Computed values

Ba2N [P4/nmm], on the lattice of Ba2O / PET-MAD-S 1.6 (machine-learned potential) (remark: without LO-TO splitting) / top optical phonon: 510 cm-1
In2 S1 Se1 Te1 [Cm, monoclinic] / r2SCAN (remark: without LO-TO splitting) / top optical phonon: 289 cm-1
Cl5 Ga1 H2 [P1, triclinic] / r2SCAN+D3(BJ) (remark: without LO-TO splitting) / top optical phonon: 2764 cm-1
Be1 Hg1 S3 Zn1 [Imm2, orthorhombic], +1.5% (100) biaxial strain, out-of-plane dimension fixed / PBEsol (remark: without LO-TO splitting) / top optical phonon: 524 cm-1
trigonal Se [P3121], -1.5% biaxial strain in the (10-10) plane / vdW-DF2 (remark: without LO-TO splitting) / top optical phonon: 199 cm-1; vs experiment: unstrained Se (chain-structured selenium, P3121): highest zone-centre phonon = 236 cm⁻¹ (powder, Raman spectroscopy)
L12 VRh3, +2.4% uniaxial deformation along [001] / HSE06 (remark: without LO-TO splitting) / top optical phonon: 247 cm-1
Ge2 Pb1 Si8 Sn1 [P1, triclinic], +2.4% (010) biaxial strain, out-of-plane dimension fixed / r2SCAN (remark: without LO-TO splitting) / top optical phonon: 471 cm-1
infinite-layer LaNiO2, (001) biaxial strain, ε = -1.6% / LDA+U (remark: doubtful; without LO-TO splitting) / top optical phonon: 624 cm-1
Al1 Cu1 Ni1 Ti1 [F-43m, cubic], +1% (001) biaxial strain, out-of-plane dimension fixed / MACE-MPA-0 (machine-learned potential) (remark: without LO-TO splitting) / top optical phonon: 274 cm-1
Hf1 Te4 [P4/mcc, tetragonal] / r2SCAN (remark: without LO-TO splitting) / top optical phonon: 166 cm-1
Hf4 S3 Se3 Te2 [P3m1, trigonal] / rVV10 (remark: without LO-TO splitting) / top optical phonon: 285 cm-1
Ba1 K1 P1 [F-43m, cubic] / PBEsol (remark: without LO-TO splitting) / top optical phonon: 178 cm-1